{"compound": "Ta3W3Al2C4", "space_group": "P-3m1", "method": "PET-OMat-S (machine-learned potential)", "lowest zone-center optical phonon frequency (negative if imaginary) [cm-1]": 45.23}
{"compound": "MgCo6Si4Ge2", "space_group": "P3m1", "system": "+2% biaxial strain in the (0001) plane", "method": "PBEsol", "V/N [Å³ per atom]": 12.3}
{"compound": "BaPbZr2O6", "space_group": "Amm2, no. 38", "method": "PET-OMAD-S (machine-learned potential)", "V/N [Å³ per atom]": 14.6}
{"compound": "HfTa2ZrSi4", "space_group": "Pmm2", "method": "PBEsol", "density of states N(E) averaged over approximately EF ± 0.2 eV [states/eV per atom]": 0.432}
{"compound": "sodium monogermanide", "space_group": "I4_1/acd, no. 142", "method": "PBE", "theoretical band-gap energy [eV]": 0.63}
{"compound": "GaAlN2", "space_group": "P3m1", "method": "SCAN", "theoretical Eg (direct) [eV]": 3.327}
{"compound": "HfZr3Se8", "space_group": "P-4m2, no. 115", "system": "at 1 GPa", "method": "LDA", "theoretical band-gap energy [eV]": 0.19}
{"compound": "AgCu2In", "space_group": "P4/mmm, no. 123", "method": "LDA", "heat of formation [eV per atom]": 0.01}
{"compound": "half-Heusler lithium zinc nitride", "system": "+0.8% biaxial strain in the (110) plane", "method": "PBEsol", "strain-induced change in total energy [meV per atom]": 0.910, "average in-plane stress (tensile positive) [GPa]": 2.130}
{"compound": "GdAsP2", "space_group": "C2/m, no. 12", "method": "PBE+U", "heat of formation [eV per atom]": -0.60}
{"compound": "W2Ti2Si3Ge", "space_group": "Pmm2, no. 25", "system": "-1% biaxial strain in the (010) plane", "method": "PBEsol", "distance from Ti to its farthest first-shell neighbor [angstrom]": 3.011, "out-of-plane strain ε⊥ for the (010) orientation [%]": 0.783}
{"compound": "TiO", "space_group": "Fm-3m", "method": "r²SCAN", "V/N [Å³ per atom]": 9.7, "experimental value": "volume = 9.11 Å³/atom (diffraction)"}
{"compound": "ScNbSi2", "space_group": "Amm2, no. 38", "system": "on the lattice of ScNbGe2", "method": "PBEsol", "average nearest-neighbour interatomic distance [angstrom]": 2.665, "mean Si-site bond distance (CN = 12) [angstrom]": 2.947}
{"compound": "Co2Ni2PbGe", "space_group": "P3m1, no. 156", "method": "PBEsol", "density of states N(E) averaged over approximately EF ± 0.2 eV [states/eV per atom]": 0.934}
{"compound": "PbP", "system": "free-standing 2D crystal", "method": "PBEsol", "EA [eV]": 4.71}
{"compound": "KF", "space_group": "Fm-3m", "method": "PBEsol", "V/N [Å³ per atom]": 18.6, "experimental value": "volume = 19.11 Å³/atom (diffraction)"}
{"compound": "potassium trifluoronickelate", "space_group": "I4/mcm, no. 140", "method": "PBEsol", "remark": "not the ground state", "V/N [Å³ per atom]": 12.8}
{"compound": "Mg2CdCaSe4", "space_group": "Cm, no. 8", "system": "+2% biaxial strain in the (001) plane", "method": "PBE+D3", "orientationally averaged effective hole mass (harmonic average) [m_0]": 0.740}
{"compound": "zirconium disulphide", "space_group": "P6_3/mmc, no. 194", "method": "GFN1-xTB (tight binding)", "remark": "doubtful: it relaxed to a cell whose proportions differ from the given one's by over 8%", "V/N [Å³ per atom]": 21.2}
{"compound": "AgAu2", "space_group": "Immm, no. 71", "system": "-4.5% biaxial strain in the (001) plane, other dimensions held", "method": "PBE", "density of states N(E) averaged over approximately EF ± 0.2 eV [states/eV per atom]": 0.259, "mean carrier speed at the Fermi energy [10⁵ m/s]": 12.26}
{"compound": "α-cristobalite silicon(IV) oxide", "system": "+2% uniaxial strain along [110]", "method": "PBE", "mean transverse strain ε_trans [%]": 0.128}
{"compound": "MnFe4Pt2Ni3", "space_group": "Pm, no. 6", "method": "PBE", "minimum distance from Ni to its nearest neighbors [angstrom]": 2.519, "distance from Ni to its farthest first-shell neighbor [angstrom]": 2.693}
{"compound": "cubic Rb3Bi", "system": "+1.5% uniaxial strain along [111], other dimensions held", "method": "SCAN", "strain-induced change in total energy [meV per atom]": 0.787, "uniaxial stress (tension positive) [GPa]": 0.382}
{"compound": "cubic PbZrO3", "space_group": "Pm-3m", "method": "PBEsol", "heat of formation [eV per atom]": -2.49}